Calculated properties

HSE06@PBE predicts that InGaAlN₃ [Cc] (+1.2% equibiaxial strain in (100)) has a calculated band gap of 2.71 eV.
GGA-PBEsol predicts that Au₂InAl₃ [Fmm2] has a volume of 18.3 Å³ per atom.
PET-MAD-S 1.6 (machine-learned potential) predicts that Na₂AgBi₃S₆ [C2/m] has a volume of 23.4 Å³ per atom.
GGA-PBE gives ZrMoN₂ [R3̄m] a density of states within about 0.2 eV of the Fermi level of 0.548 states/eV per atom and a mean Fermi velocity of 4.723 10⁵ m/s.
MACE-MPA-0 (machine-learned potential) gives NbTaCSi [P4/mmm] a shear modulus (Hill average) of 103.2 GPa, a Young's modulus (Hill average) of 266.5 GPa, an elastic constant C11 of 351.3 GPa, an elastic constant C12 of 241.3 GPa, an elastic constant C13 of 71.65 GPa and an elastic constant C33 of 450.6 GPa.
PET-OMat-S (machine-learned potential) predicts that TaTiCrC [P-3m1] has a lowest optical phonon at the zone centre (negative if imaginary) of 42.92 cm⁻¹.
PBE+D3(BJ) predicts that TiS₃ [P2₁/m] (+1.5% equibiaxial strain in (001)) has a longest distance from Ti to its first shell of neighbours of 2.641 Å and a strain normal to the (001) plane of -0.640 %.
GGA-PBE gives LaCr4C4 [P42/n] a lattice constant a of 7.161 Å and a lattice constant c of 3.774 Å.
r2SCAN meta-GGA predicts that In₆Cr₂PtO₈ [R3̄m] has a net moment of 0.35 μB per atom.
GGA-PBEsol predicts that La₂RuScO₆ [I4/m] has a net moment of 0.10 μB per atom.
GGA-PBEsol predicts that AuTe₂I [Pmma] (+2.4% equibiaxial strain in (001)) has an energy relative to the unstrained cell of 6.741 meV/atom and a mean in-plane stress, positive in tension of 1.499 GPa.
MACE-MPA-0 (machine-learned potential) gives TiCrAlC [P6̄m2] (P3m1 configuration, 0% heteroatomic pairs) an energy of formation of -0.46 eV per atom.
GFN1-xTB (tight binding) gives zinc-blende AlAs [F-43m] a volume of 21.7 Å³ per atom. Experimentally, AlAs (F-43m) has a volume of 22.67 Å³/atom (diffraction).
revPBE gives TaNbN [P3m1] a volume of 13.8 Å³ per atom.
GGA-PBEsol predicts that Na₃BS₃ [C2/c] ([001], [010] shear strain component = +3%) has a lowest optical phonon at the zone centre (negative if imaginary) of 30.21 cm⁻¹, a mean electronic relative permittivity of 3.811 and a long-wavelength refractive index (mean over directions) of 1.952.
PBE+D3 predicts that HgZn₃Te₄ [P3m1] has a calculated smallest direct gap of 0.460 eV.
HSE06@PBE predicts that Sn2SiGe3N8 [Cm] has a calculated smallest direct gap of 2.336 eV.
r2SCAN+rVV10 gives SnGeSb₂Te₅ [R3m] (under biaxial strain of -3.6% in the (0001) plane, other dimensions fixed) a mean distance to the nearest neighbour of 2.929 Å, a shortest distance from Sn to its first shell of neighbours of 2.905 Å and a longest distance from Sn to its first shell of neighbours of 2.905 Å.
HSEsol predicts that rhombohedral BiFeO₃ has a net moment of 0.00 μB per atom. In the lab, BiFeO3 (perovskite) shows a saturation moment per atom of 0.01 μB (in a saturating field, 5 K, weak ferromagnetism of canted antiferromagnet, epitaxial film, SQUID magnetometry).
SevenNet-l3i5 (machine-learned potential) gives ZrTiO₄ [I4̄m2] (-0.5% [110] uniaxial strain) a volume of 13.3 Å³ per atom.
GGA-PBEsol predicts that TlSe-type KInS2 [I4/mcm] (on the lattice of TlInS2) has a lowest optical phonon at the zone centre (negative if imaginary) of 74.17 cm⁻¹, a mean electronic relative permittivity of 5.132, a long-wavelength refractive index (mean over directions) of 2.265 and a birefringence (extraordinary less ordinary index) of 0.317.
SevenNet-l3i5 (machine-learned potential) predicts that La₂ScAlO₆ [Fm3̄m] has an energy of formation of -3.34 eV per atom.
GGA-PBE gives zinc-blende SnC [F4̄3m] a volume of 16.9 Å³ per atom.
GGA-PBE predicts that Sr₂CaO₃ [P3̄m1] (+1.2% equibiaxial strain in (0001)) has a volume of 16.7 Å³ per atom.
MS2 predicts that wurtzite ZnSe [P63mc] (+0.75% biaxial strain in the (0001) plane) has a mean electron mass of 0.12 electron masses. In experiments on unstrained ZnSe (cubic, F-43m), the electron mass is 0.16 m_e.
r2SCAN meta-GGA gives YScIn₂N₄ [Pm] (-1.5% equibiaxial strain in (001)) a mean electron mass of 0.30 electron masses.
MACE-MPA-0 (machine-learned potential) predicts that MgAl₂HfO₆ [Pmma] (Pmma configuration, 67% heteroatomic pairs) has an energy of formation of -3.13 eV per atom.
DFT-LDA gives In₃GaTe₄ [P3m1] (remark: doubtful: the gap is so narrow that the bands may be crossed or inverted) a calculated band gap of 0.10 eV.
PBE+D3(BJ) gives ZrS₂ [P3̄m1] a lattice constant a of 3.634 Å, a lattice constant c of 5.717 Å, a density of 3.946 g/cm³, a mean distance to the nearest neighbour of 2.557 Å, a shortest distance from Zr to its first shell of neighbours of 2.557 Å and a longest distance from Zr to its first shell of neighbours of 2.557 Å. Experimentally, it has a = 3.663, c = 5.821 Å (trigonal layered 1T, literature experiment) and a density of 3.87 g/cm³ (hexagonal).
GGA-PBE gives LiCr₂InF₈ [I422] (-2.4% equibiaxial strain in (001)) a lattice constant a of 5.167 Å, a lattice constant c of 10.56 Å, a density of 4.450 g/cm³, a mean distance to the nearest neighbour of 2.027 Å, a shortest distance from In to its first shell of neighbours of 2.224 Å and a longest distance from In to its first shell of neighbours of 2.224 Å.
GGA-PBE predicts that RbH8ScN4 [P4/n] (on the lattice of RbH8AlN4) has a mean electron mass of 0.52 electron masses.
GGA-PBE gives T′-La₄Ni₃O₈ a net moment of 0.11 μB per atom.